Calculated properties

Q: What does RPBE give for rhombohedral TiRuO3 (R3c) (remark: doubtful: it includes the strain energy of another functional's geometry)?
A: The formation energy per atom is -1.77 eV/atom.

Task: estimate the PET-MAD-S 1.6 (machine-learned potential) result for trigonal Mg3S2Se (P-3m1) (ε_biax = +1% in the (11-20) plane).
Answer: total energy per atom referenced to zero strain 1.842 meV atom⁻¹ and average in-plane normal stress (+ tensile, − compressive) 1.564 GPa

Task: estimate the GGA-PBEsol result for tetragonal ordered Ba0.5Sr0.5HfO3 (P4/mmm) (ε_biax = -1% in the (100) plane).
Answer: electron effective mass m* 0.45 m₀

Task: estimate the GGA-PBE result for CdO (Fm-3m) (at 3 GPa) (remark: doubtful).
Answer: N(E) within ~0.2 eV of E_F 0.042 states/eV per atom

Task: estimate the GGA-PBEsol result for rhombohedral Ti3Mo3Co7 (R3m).
Answer: N(E) within ~0.4 eV of E_F 1.170 states/eV per atom

Q: What does GGA-PBEsol give for C (Fd-3m) (at 6 GPa)?
A: The relative permittivity ε_r (electronic contribution, averaged over directions) is 5.777, the long-wavelength index of refraction (isotropic average) is 2.404 and the extraordinary minus ordinary refractive index is 0.000.
Measurements on C (diamond, Fd-3m) at ambient pressure find an electronic permittivity of 5.67 (square of refractive index, optical refractive index) and a refractive index of 2.42 (average index). Measurements on C (graphite, P63/mmc) at ambient pressure find a size of the birefringence of 0.5 (single crystal).

Task: estimate the GGA-PBE result for tetragonal Li4Cd2CS2 (P4/mmm).
Answer: ρ 3.826 g cm⁻³, average nearest-neighbor distance ⟨d_NN⟩ 2.329 Å, unit-cell edge length a 4.510 Å, cell length c 7.015 Å and Li-site bond length averaged over the 5 nearest neighbours 2.496 Å

Q: What does GGA-PBEsol give for monoclinic InGaO3 (Cm)?
A: The volume is 12.0 Å³/atom.
Measurements on InGaO3 (P63/mmc) find a volume of 11.42 Å³/atom (diffraction).

Q: What does GGA-PBEsol give for monoclinic TlAu7O4 (C2/m)?
A: The electron effective mass m* is 0.40 m₀.

Q: What does GGA-PBEsol give for KCdI2Br (P4/mmm)?
A: The volume is 37.3 Å³/atom.

Q: What does GGA-PBEsol give for a sheet of HfPtSSe3 (+3% biaxial strain in its plane)?
A: The total energy per atom referenced to zero strain is 16.64 meV atom⁻¹ and the mean normal membrane stress (tension positive) is 2.335 N/m.

Task: estimate the PET-OMat-S (machine-learned potential) result for LaAl4 (I4/mmm) (remark: without LO-TO splitting).
Answer: ω_max(Γ) 364 1/cm

Q: What does GGA-PBEsol give for hcp Cd (P63/mmc) (at 4 GPa)?
A: The N(E) within ~0.2 eV of E_F is 0.200 states/eV per atom, the average band velocity magnitude at E_F is 14.49 10⁵ m/s, the directionally averaged bare plasma frequency is 8.189 eV, the intraband plasma frequency ω_p (E ∥ ab) is 7.699 eV, the intraband plasma frequency ω_p (E ∥ c) is 9.089 eV and the mean ρ_0 × λ over crystal directions is 11.62 10⁻¹⁶ Ω m².

Q: What does GGA-PBE give for RhAl (R-3m)?
A: The formation energy per atom is -0.71 eV/atom.
As measured, RhAl (Pm-3m) has a formation enthalpy of -212.7 kJ/mol (powder, direct synthesis calorimetry).

Q: What does PET-OMat-S (machine-learned potential) give for rhombohedral ZrNbCSi (R3m)?
A: The lowest Γ-point phonon frequency excluding acoustic modes (imaginary reported as negative) is 147.1 1/cm.

Q: What does r²SCAN give for tetragonal TiCoCuAl (P4mm)?
A: The N(E) within ~0.2 eV of E_F is 0.656 states/eV per atom and the average band velocity magnitude at E_F is 2.940 10⁵ m/s.

Q: What does GGA-PBEsol give for trigonal ordered Ga0.5Al0.5Sb0.75P0.25 (P3m1) (ε_biax = -3% in the (0001) plane)?
A: The (0001) out-of-plane strain is 1.463 %.

Task: estimate the GGA-PBE result for hexagonal Li8CoO6 (P63cm) (+1% uniaxial deformation along [0001]).
Answer: unit-cell edge length a 5.475 Å, cell length c 11.01 Å, ρ 2.446 g cm⁻³, average nearest-neighbor distance ⟨d_NN⟩ 1.903 Å, minimum first-shell distance around O 1.747 Å and longest O bond length in the first coordination shell 2.152 Å

Task: estimate the PET-OMat-S (machine-learned potential) result for orthorhombic MnCo2Pt (Pmm2).
Answer: lowest Γ-point phonon frequency excluding acoustic modes (imaginary reported as negative) 111.5 1/cm

Q: What does PET-MAD-S 1.6 (machine-learned potential) give for hexagonal Hf5Ga3 (P63/mcm) (ε_biax = +2.4% in the (0001) plane)?
A: The total energy per atom referenced to zero strain is 17.11 meV atom⁻¹ and the average in-plane normal stress (+ tensile, − compressive) is 5.559 GPa.

Q: What does LAK give for trigonal TaNb2N3 (P-3m1) (remark: doubtful: it includes the strain energy of another functional's geometry)?
A: The formation energy per atom is -0.95 eV/atom.

Task: estimate the DFT-LDA result for orthorhombic GeO2 (C2221).
Answer: theoretical smallest direct gap 3.172 eV
As measured, GeO2 (rutile, P42/mnm) has a band gap of 4.68 eV.

Q: What does HSE give for a two-dimensional crystal of InSbTe3 (same cell size and shape as BiSbTe3)?
A: The theoretical band gap is 0.00 eV.

Task: estimate the DFT-LDA result for tetragonal GaAl2P3 (I-4m2) (remark: doubtful).
Answer: electron effective mass m* 0.33 m₀